Computed values

Cs₂Li₃GaO₄ in Ibam, No. 72 was studied in HSE06, where its computed widest gap near the Fermi level equals 5.493 eV and its computed gap between filled and empty levels equals 5.493 eV.

Within LDA, baddeleyite-type TiO₂ in P2₁/c, No. 14 is found to have a computed widest gap near the Fermi level of 2.207 eV and a computed gap between filled and empty levels of 2.207 eV. In the lab, TiO2 (phase not stated) shows a band gap of 3.0 eV (bulk).

A Fe substitutional on Ga (site 4 of 4) in ordered In₀.₁₂₅Ga₀.₅Al₀.₃₇₅As in Pm, No. 6 (1 out of 16) was studied in HSE06, where its computed widest gap near the Fermi level equals 1.082 eV, its computed gap between filled and empty levels equals 1.082 eV, its net spin moment of the cell equals 5 μB and its largest spin moment on one atom equals 3.811 μB.

MnGe₂Cl₆ in C2/m, No. 12 was studied in r2SCAN+rVV10, where its computed widest gap near the Fermi level equals 2.772 eV and its computed gap between filled and empty levels equals 2.772 eV.

Within r2SCAN+D3(BJ), Si substituting for In (site 4 of 4) in In4Se3S in Pmm2 (1 in 16) (remark: doubtful: the moment doesn't fit the electron count, so bands are partly filled on this k-mesh) is found to have a computed widest gap near the Fermi level of 0.493 eV and a computed gap between filled and empty levels of 0.000 eV.

A Cd substitutional on In in InPO₄ in I4₁/amd, No. 141 (1 out of 6) was studied in HSE06, where its computed widest gap near the Fermi level equals 4.498 eV, its computed gap between filled and empty levels equals 0.000 eV, its net spin moment of the cell equals 1 μB and its largest spin moment on one atom equals 0.118 μB. In experiments on undoped InPO4 (orthorhombic, Cmcm), the band gap is 4.5 eV.

Within rMS-RPBEl, zircon-type GdVO₄ is found to have a computed widest gap near the Fermi level of 3.151 eV and a computed gap between filled and empty levels of 3.151 eV.

Mg substituting for Hf in SrHfO3 in Pnma (1 in 8) was studied in WC, where its computed widest gap near the Fermi level equals 4.130 eV and its computed gap between filled and empty levels equals 0.000 eV. Experiment gives SrHfO3 (Pnma) a band gap of 6.1 eV (film, spectroscopic ellipsometry).

A neutral I-on-Br antisite in Y2O2BrI in P4mm (48-atom cell) was studied in LDA, where its computed widest gap near the Fermi level equals 3.307 eV and its computed gap between filled and empty levels equals 3.307 eV.

Within PBEsol0, InGaAlSb₃ in P3m1, No. 156 is found to have a computed widest gap near the Fermi level of 1.027 eV and a computed gap between filled and empty levels of 1.027 eV.

A F substitutional on O (site 2 of 3) in CaMg₃O₄ in Pmmm, No. 47 (1 out of 16) was studied in HSE06, where its computed widest gap near the Fermi level equals 4.993 eV and its computed gap between filled and empty levels equals 0.000 eV.

A neutral Te interstitial in AgMnInTe₃ in P1, No. 1 (simulation box of 36 atoms) was studied in DSH, where its computed widest gap near the Fermi level equals 1.381 eV, its computed gap between filled and empty levels equals 1.381 eV, its net spin moment of the cell equals 0.000 μB and its largest spin moment on one atom equals 4.735 μB.

A Bi substitutional on Ga in TlSe-type In₀.₅Ga₀.₅Te (1 out of 8) was studied in HSE06, where its computed widest gap near the Fermi level equals 0.220 eV and its computed gap between filled and empty levels equals 0.220 eV.

Within HISS, ordered Mg₀.₂₅Hg₀.₇₅Se₀.₂₅Te₀.₇₅ in R3m, No. 160 is found to have a computed widest gap near the Fermi level of 0.416 eV and a computed gap between filled and empty levels of 0.416 eV.

A Se substitutional on S (1-fold site) in PbN₂S₂ in P2₁2₁2₁, No. 19 (1 out of 16) was studied in rVV10, where its computed widest gap near the Fermi level equals 1.051 eV and its computed gap between filled and empty levels equals 1.051 eV.

Within HISS, a N substitutional on O (site 2 of 2) in Ca₅CoO₆ in C2/m, No. 12 (1 out of 18) is found to have a computed widest gap near the Fermi level of 3.383 eV, a computed gap between filled and empty levels of 3.383 eV, a net spin moment of the cell of 10 μB and a largest spin moment on one atom of 2.765 μB.